Experiment gives unstrained HgS (hexagonal, P3121) a band gap of 2.0 eV (300 K).
Task: estimate the HSE06+D3(BJ) result for cinnabar (HgS) (under biaxial strain of -0.8% in the (11-20) plane).
Answer: calculated band gap 2.06 eV

Q: What does SOGGA11 give for LiAg2SbS4 (I-4) (remark: doubtful)?
A: The hole mass (harmonic mean over directions) is 1.595 m_e.

Q: What does r2SCAN give for Sr4Ta2O9 (P63/m) (on the lattice of Ca4Ta2O9)?
A: The calculated smallest direct gap is 5.085 eV.

Task: estimate the PET-OMat-S+D3(BJ) (machine-learned potential) result for chalcopyrite ZnGeP2 (I-42d) (-1.5% biaxial strain in (001), no Poisson relaxation).
Answer: energy relative to the unstrained cell 5.378 meV/atom and mean in-plane stress, positive in tension -3.020 GPa

Q: What does PBEsol give for Ru2CdAl3 (Cmmm)?
A: The lowest optical phonon at the zone centre (negative if imaginary) is 91.05 cm⁻¹.

Q: What does HSE06 give for BaCuAs2 (Cmcm) (under biaxial strain of -1.5% in the (001) plane)?
A: The density of states within about 0.2 eV of the Fermi level is 0.238 states/eV per atom.

Q: What does HSE06 give for Ca2Mg2PAsI2 (P2/m)?
A: The electron effective mass is 0.29 m_e.

Q: What does HSE06 give for InTaO4 (Cmmm)?
A: The calculated smallest direct gap is 4.191 eV.

Task: estimate the revPBE0+SOC result for ordered GaP0.5Sb0.5 (R3m) (under biaxial strain of +1.2% in the (0001) plane).
Answer: calculated band gap 0.62 eV

Task: estimate the r2SCAN result for pyroxene-type BiGaO3 (under biaxial strain of +1.5% in the (010) plane).
Answer: volume 14.2 Å³/atom

Task: estimate the PET-OMat-S (machine-learned potential) result for LiYTe2 (P-3m1).
Answer: formation energy -1.32 eV/atom

Task: estimate the r2SCAN result for Si3CSn2 (Imm2).
Answer: lowest optical phonon at the zone centre (negative if imaginary) 65.29 cm⁻¹

Q: What does r2SCAN give for Sc2TiO (Cmmm) (at the lattice parameters of Sc2ZrO)?
A: The mean distance to the nearest neighbour is 2.221 Å and the mean distance from the Ti site to its 2 nearest neighbours is 2.423 Å.

Q: What does PBEsol give for Mg2LiInSe4 (Cm) (remark: without LO-TO splitting)?
A: The highest zone-center phonon is 367 cm-1.

In experiments on TiAu2 (I4/mmm), the volume is 16.74 Å³/atom (diffraction).
Task: estimate the PBEsol result for TiAu2 (I4/mmm) (remark: doubtful: it relaxed to a cell whose proportions differ from the given one's by over 8%).
Answer: volume 16.4 Å³/atom

Task: estimate the LDA (VWN) result for ZrPd2Au (Fmmm).
Answer: density of states within about 0.4 eV of the Fermi level 0.342 states/eV per atom

Q: What does PBEsol give for NaSrAlH6 (F-43m)?
A: The calculated smallest direct gap is 2.357 eV.

Task: estimate the PBEsol result for SnGeSi (P-3m1) (strained +5.4% in shear between [11-20] and [1-100]) (remark: without LO-TO splitting).
Answer: highest zone-center phonon 416 cm-1

Q: What does MACE-MPA-0 (machine-learned potential) give for Li2AuInCl6 (R3)?
A: The lowest optical phonon at the zone centre (negative if imaginary) is 27.17 cm⁻¹.

Q: What does r2SCAN give for Cs2AgBr (P4/mmm)?
A: The lowest optical phonon at the zone centre (negative if imaginary) is 40.06 cm⁻¹.

Task: estimate the LDA result for BaSrAuAg (F-43m).
Answer: calculated band gap 0.00 eV

Task: estimate the PBEsol result for SiSe2 (Fdd2) (at the lattice parameters of GeSe2).
Answer: calculated smallest direct gap 2.124 eV

Task: estimate the r2SCAN+D3(BJ) result for ErSBr (Pmmn).
Answer: magnetic moment 1.00 μB/atom

Q: What does r2SCAN+SOC give for Ta4NbVN6 (P-6)?
A: The formation energy is -1.30 eV/atom.

Task: estimate the r2SCAN+rVV10 result for Zn4Hg3S6Se (R3m) (external pressure of 1 GPa).
Answer: calculated band gap 0.31 eV

Task: estimate the HSE06 result for BaMgAlSn2 (I-4m2) (remark: without LO-TO splitting).
Answer: highest zone-center phonon 245 cm-1

Q: What does PBEsol give for YZr2Rh3 (P4/mmm)?
A: The volume is 18.1 Å³/atom.

Task: estimate the MACE-MPA-0 (machine-learned potential) result for RuSi (Immm).
Answer: volume 13.2 Å³/atom

Task: estimate the PBEsol result for Mg3MoP4 (Pmn2_1).
Answer: formation energy -0.23 eV/atom

Task: estimate the r2SCAN result for Ge2BiGaTe5 (Cm) (on the lattice of Ge2BiSbTe5).
Answer: mean distance to the nearest neighbour 2.733 Å and mean distance from the Ga site to its 6 nearest neighbours 3.027 Å

Task: estimate the vdW-DF2 result for ordered GaTe0.5Se0.5 (P-6m2) (uniaxial [11-20] strain of +2.4%) (remark: without LO-TO splitting).
Answer: highest zone-center phonon 253 cm-1

Task: estimate the LDA result for YOBr (R-3m).
Answer: formation energy -3.54 eV/atom